Simulation summary

Compound, Space group, Case, experiment, Method, Remark, Result
Mg2SSe, P-4m2, -, -, PET-OMAD-S+D3(BJ) (machine-learned potential), -, B0 55 GPa
NiCuAl2, P4/mmm, "+3.6% biaxial strain in the (001) plane, other dimensions held", -, PBEsol, -, average DOS within approximately ±0.2 eV of the Fermi level 0.263 states/eV per atom; average Fermi velocity 8.590 10⁵ m/s; E_strained − E_unstrained 27.35 meV/atom
zinc-blende AlP, F-43m, -3% uniaxial strain along [110], "unstrained AlP (zincblende, F-43m): smallest direct gap 3.62 eV (298 K)", GW (G0W0 from PBE), -, theoretical lowest direct band-gap energy E_dir 3.980 eV
Cs3V3C2O12, P-62m, -, -, PBE+U, -, mean atomic volume 14 Å3/atom
Zr2TiC3, Immm, -, -, PBE, -, "ρ 6.087 g/cc; mean nearest-neighbor separation 2.268 Å; a-axis lattice constant 3.247 Å; unit-cell parameter b 4.603 Å; lattice parameter c 9.723 Å; ⟨dNN⟩ (Zr site, 6-fold coordination) 2.313 Å"
BaSrNb2O6, P4/mmm, -, -, PBE, -, "ρ 6.127 g/cc; mean nearest-neighbor separation 2.214 Å; a-axis lattice constant 5.797 Å; lattice parameter c 4.086 Å; ⟨dNN⟩ (Nb site, 6-fold coordination) 2.048 Å"
Ba2SnTiO6, P4/mmm, +3% biaxial strain in the (001) plane, -, PET-OMat-S (machine-learned potential), -, lowest Γ-point phonon frequency excluding acoustic modes (imaginary reported as negative) -300.6 1/cm
paraelectric lithium niobate, -, -, "LiNbO3 (rhombohedral, R3c): formation enthalpy -1342 kJ/mol (powder, 298 K, oxide melt solution calorimetry with thermochemical cycle)", PBE, -, E_form -2.5 eV per atom
Mo4SSe7, Pm, +2.4% uniaxial strain along [100], -, rev-vdW-DF2, -, directionally averaged hole effective mass (harmonic mean) 0.894 m_0; E_strained − E_unstrained 5.757 meV/atom; uniaxial normal stress (compression negative) 3.643 GPa
InGaS2, -, "sheet, on the lattice of InGaSe2", -, HSE06, -, E_vac − E_VBM 6.6 eV
TlGaPAs, R3m, -, -, PET-OMAD-S (machine-learned potential), -, elastic constant C44 25.07 GPa
KBr2Cl, P4/mmm, -, -, PBEsol, -, theoretical E_gap 1.5 eV
rock-salt yttrium nitride, -, -, -, PBEsol, without LO-TO splitting, highest Γ-point phonon frequency 186 1/cm
Al3GaO6, R3, +2% biaxial strain in the (0001) plane, -, PBE+D2, doubtful, directionally averaged hole effective mass (harmonic mean) 1.021 m_0
InAlN2, P3m1, "-3% biaxial strain in the (0001) plane, other dimensions held", "Al0.5In0.5N (alloy, wurtzite, P63mc): optical gap 2.56 eV (film, sputtered on sapphire, degenerate n-type 10^20-10^21 cm-3, Burstein-Moss shifted)", PBEsol+D3, -, theoretical E_gap 0.2 eV
MgZn4O5, C2/m, +0.75% uniaxial strain along [001], -, r2SCAN+D4, -, CBM effective mass 0.25 m_0
ZrTi4N5, I4/m, -1% biaxial strain in the (001) plane, -, r2SCAN, -, a-axis lattice constant 6.758 Å; lattice parameter c 4.355 Å; ρ 5.890 g/cc; mean nearest-neighbor separation 2.083 Å; minimum first-shell coordination distance d_min of Ti 2.063 Å; longest Ti bond length in the first coordination shell 2.178 Å
HfSi3O8, P2, -, -, PBE, -, mean atomic volume 9 Å3/atom
Co2Si5, P4/mmm, -, -, PBE, -, average DOS within approximately ±0.4 eV of the Fermi level 0.454 states/eV per atom; spin polarisation near the Fermi level -24.73 %; maximum spin magnetic moment on a single atom 0.516 μ_B
CaZrGe2Si2, Imm2, -, -, PBEsol, doubtful: it includes the strain energy of another functional's geometry, E_form -0.3 eV per atom
ThPtSn, F-43m, -, a = 6.736 Å, r2SCAN, -, a-axis lattice constant 6.797 Å; ρ 11.54 g/cc; mean nearest-neighbor separation 2.943 Å
Ru2Co3Ag5, P-6m2, -, -, SevenNet-0 (machine-learned potential), -, B0 133 GPa
VAl, P-6m2, +3% biaxial strain in the (0001) plane, -, PBEsol, -, a-axis lattice constant 2.814 Å; lattice parameter c 4.319 Å; ρ 4.370 g/cc; mean nearest-neighbor separation 2.702 Å; minimum first-shell coordination distance d_min of Al 2.702 Å; longest Al bond length in the first coordination shell 2.814 Å
BaPbZr2O6, Pmm2, -, -, PET-OMat-S (machine-learned potential), -, mean atomic volume 15 Å3/atom
Ga3PSb2, C222_1, -, -, PBE, -, ρ 5.047 g/cc; mean nearest-neighbor separation 2.502 Å; a-axis lattice constant 5.983 Å; unit-cell parameter b 17.82 Å; lattice parameter c 5.970 Å
WMoO4, P-6m2, -, -, PBE+D3(BJ), -, theoretical E_gap 0.4 eV
cristobalite silica, P4_12_12, -, "volume 14.36 Å³/atom (301 K, diffraction)", r2SCAN, -, mean atomic volume 14 Å3/atom
TiTaCo6, P4/mmm, +3% biaxial strain in the (100) plane, -, PBEsol, -, net magnetic moment μ 0.6 Bohr magnetons per atom
WNbO4, Pmmm, -, -, CHGNet 0.3.0 (machine-learned potential), doubtful: it relaxed to a cell whose proportions differ from the given one's by over 8%, Hill-averaged shear modulus GH 36.01 GPa; VRH Young's modulus 100.9 GPa; Poisson's ratio (Voigt–Reuss–Hill average) 0.401; longitudinal sound speed in the polycrystalline material 5.363 km s⁻¹; isotropic aggregate VS 2.183 km s⁻¹; Debye temperature from elastic wave velocities 317.2 K
HfSnO4, P2_1/m, P21/m order with 60% unlike pairs, -, PBE0@PBE, -, theoretical E_gap 5.5 eV
SnPtS4, P2/m, +1% biaxial strain in the (001) plane, -, GW (G0W0 from PBE), -, theoretical E_gap 1.6 eV
GaAl2P2As, Imm2, -, -, HSE06@PBE, -, theoretical lowest direct band-gap energy E_dir 2.258 eV